DFT results

## Bi2VAsO8 [C2]
PBE results
lattice constant a: 7.305 Å
lattice constant b: 11.81 Å
lattice constant c: 5.166 Å

## CdI2-type NiTe2, Mn dopant on a Ni site (Mn_Ni), 1 of 9 replaced
PBEsol results
lattice constant a: 3.852 Å
lattice constant c: 5.177 Å
change in volume per atom: 1.290 %

## TiTaC2 [P4/mmm], Mn dopant on a Ti site (Mn_Ti), 1 of 8 replaced
r2SCAN results
lattice constant a: 3.119 Å
lattice constant c: 4.386 Å
mean distance from the doped site to its 6 nearest neighbours: 2.189 Å
change in volume per atom: -0.265 %

## ordered MoSe0.5Te1.5 [P3m1], Bi dopant on a Te site (Bi_Te) (site 6 of 6), 1 of 18 replaced
rVV10 results
lattice constant a: 3.534 Å
lattice constant c: 27.93 Å
mean distance from the doped site to its 3 nearest neighbours: 2.914 Å
change in volume per atom: -0.079 %

## Ti2Si3C5 [P3m1], Sc dopant on a Ti site (Sc_Ti) (site 1 of 2), 1 of 6 replaced
r2SCAN results
lattice constant a: 3.178 Å
lattice constant c: 13.26 Å
mean distance from the doped site to its 4 nearest neighbours: 2.159 Å
change in volume per atom: 1.395 %

## Cd2HgS2Te [P3m1]
r2SCAN results
lattice constant a: 4.329 Å
lattice constant c: 10.63 Å
density: 5.940 g/cm³
mean distance to the nearest neighbour: 2.601 Å
shortest distance between two atoms: 2.532 Å

## Ta6AlSiC4 [P-6m2], N dopant on a C site (N_C) (site 1 of 2), 1 of 16 replaced
r2SCAN results
lattice constant a: 3.109 Å
lattice constant c: 18.62 Å
mean distance from the doped site to its 6 nearest neighbours: 2.232 Å
change in volume per atom: -0.116 %

## HfNi, slab model of the (001) surface, around 10 Å in thickness
PBE results
lattice constant a: 3.259 Å
lattice constant b: 9.820 Å
mean distance to the nearest neighbour: 2.592 Å
height between the outermost atoms: 8.055 Å

## NbPS [Immm]
r2SCAN results
lattice constant a: 3.497 Å
lattice constant b: 4.710 Å
lattice constant c: 11.91 Å
experimental value: a = 3.438, b = 4.725, c = 11.88 Å (diffraction, on the paper's own axes)

## ordered GaSb0.25As0.75 [P3m1]
PBEsol results
lattice constant a: 4.074 Å
lattice constant c: 13.43 Å

## PtAl3 [Pm-3m]
PBE results
lattice constant a: 3.930 Å
density: 7.551 g/cm³
mean distance to the nearest neighbour: 2.779 Å
mean distance from Pt to its 12 nearest neighbours: 2.779 Å

## matlockite PbFCl, S dopant on a Cl site (S_Cl), 1 of 8 replaced
r2SCAN results
lattice constant a: 4.108 Å
lattice constant c: 7.270 Å
mean distance from the doped site to its 13 nearest neighbours: 3.305 Å
change in volume per atom: 0.377 %

## MnAu [Pm-3m], Cr dopant on a Mn site (Cr_Mn), 1 of 16 replaced
PBEsol results
remark: not the ground state
lattice constant a: 3.149 Å
mean distance from the doped site to its 8 nearest neighbours: 2.737 Å
change in volume per atom: -0.660 %

## WTaS4 [P-6m2], As dopant on a S site (As_S) (next to 3 Ta), 1 of 16 replaced
rev-vdW-DF2 results
lattice constant a: 3.238 Å
lattice constant c: 12.41 Å
mean distance from the doped site to its 3 nearest neighbours: 2.646 Å
change in volume per atom: 0.712 %

## ordered Ta0.5Nb0.5N [Pmm2], O dopant on a N site (O_N) (next to 4 Nb and 2 Ta), 1 of 16 replaced
PBEsol results
lattice constant a: 2.869 Å
lattice constant b: 2.928 Å
lattice constant c: 5.076 Å
mean distance from the doped site to its 6 nearest neighbours: 2.236 Å
change in volume per atom: 0.082 %

## MgCr2O4 [I41/amd]
PBE results
lattice constant a: 5.977 Å
lattice constant c: 8.264 Å
experimental value: a = 5.892, c = 8.317 Å (diffraction)